Simulation summary

formula; symmetry; functional; remark; volume per atom [Å³ per atom]; experiment
Mn₃Co₄Pt₃; P3m1, #156; DFT-PBEsol; doubtful: the run may have ended in a false, metastable or unconverged electronic or spin state; 12.0; -
copper(I) tetrabromoaluminate; I-4, #82; r2SCAN-L; -; 28.9; CuAlBr4 (P-42c): volume = 29.04 Å³/atom (293 K, diffraction)